Simulation summary

cubic NiPt (No. 198); r2SCAN meta-GGA; magnetization M 0.7 μB/atom; vs experiment: NiPt (disordered, Fm-3m): saturation moment per atom 0.25 μB (disordered, vibrating sample magnetometer)
tetragonal PtNi4Pd4 (No. 139); HSE06 hybrid DFT (remark: doubtful: it includes the strain energy of another functional's geometry); formation energy from the elements -0.2 eV atom⁻¹
La2RhIn4Pb2 (I4/mmm), on the lattice of La2RhIn4Ge2; DFT (PBEsol); K0 108 GPa
triclinic Pt2SnZrSe8 (No. 1), ε_biax = +2% in the (001) plane, all other strains zero; HSE06 hybrid DFT; calculated min. direct gap 1.534 eV
tetragonal AuSrO2 (No. 123); SevenNet-l3i5 (machine-learned potential); cell volume per atom 16 A^3/atom
tetragonal CTe2 (No. 136); HSE06+D3; theoretical density 3.662 g cm⁻³; unit cell dimension a 7.074 Å
monoclinic NbTa4CrB6 (No. 10); WC; density of states N(E) averaged over approximately EF ± 0.4 eV 0.303 states/eV per atom
triclinic As2TeSeBr2 (No. 1); DFT-LDA; cell volume per atom 26 A^3/atom
cubic PtRhScMg (No. 216); DFT (PBEsol); K0 145 GPa
rhombohedral CSe2 (No. 167); r2SCAN+D3(BJ); theoretical density 3.195 g cm⁻³; mean nearest-neighbour (NN) spacing 1.691 Å; unit cell dimension a 12.43 Å; lattice constant c 15.85 Å; average Se-site bond length (first coordination sphere) 1.691 Å
CsReCl6 (R-3m); r2SCAN meta-GGA; magnetization M 0.2 μB/atom
tetragonal OsK3S4 (No. 139), same cell size and shape as Rb3OsS4; DFT (PBEsol); magnetization M 0.1 μB/atom
orthorhombic Ag3PS4 (No. 31), uniaxially strained by -3.6% along [010], zero transverse strain; PBEsol+D3; me* 0.25 m₀
tetragonal Cd2GaZr (No. 139); PET-OMAD-S (machine-learned potential); K0 87 GPa
trigonal ordered In0.25Ga0.75As0.25Sb0.75 (No. 156); HSE06 hybrid DFT; calculated E_gap 0.0 eV
tetragonal B2Sc3N4P (No. 119); GW (G0W0 from HSE06); calculated min. direct gap 1.466 eV
TiAl3N4 (Pm-3m); TASK; density of states N(E) averaged over approximately EF ± 0.2 eV 0.156 states/eV per atom
rhombohedral Al8Y3Ca (No. 160); PET-OMAD-S (machine-learned potential); cell volume per atom 20 A^3/atom
Cd3Zn5Te8 (R3m); PBEsol+D3; mh* (harmonic average over directions) 0.249 m₀
rock-salt SnSe (Fm-3m), +0.75% biaxial strain in the (111) plane; revM06; cell volume per atom 28 A^3/atom; vs experiment: unstrained SnSe (Fm-3m): volume 27.27 Å³/atom (diffraction)
hexagonal RuMoSi (No. 187), same cell size and shape as MoRuGe; HSE06 hybrid DFT; calculated E_gap 0.0 eV
trigonal ordered Mg0.5Zn0.5Se0.875Te0.125 (No. 156); PET-OMat-S (machine-learned potential); Voigt–Reuss–Hill shear modulus 18.74 GPa; E_VRH 49.64 GPa; single-crystal elastic constant C11 72.73 GPa; single-crystal elastic constant C12 35.23 GPa; single-crystal elastic constant C13 30.13 GPa; single-crystal elastic constant C33 87.46 GPa
orthorhombic ordered In0.2Al0.8N (No. 44); r2SCAN meta-GGA; Voigt–Reuss–Hill shear modulus 112.6 GPa; E_VRH 283.3 GPa; ν (Hill average) 0.258; Vickers hardness (empirical model) 17.01 GPa; polycrystalline longitudinal sound velocity 8.952 km s⁻¹
monoclinic Pt2SnSTe4Se (No. 8), +1.5% [001]/[010] shear strain; HISS; calculated E_gap 0.0 eV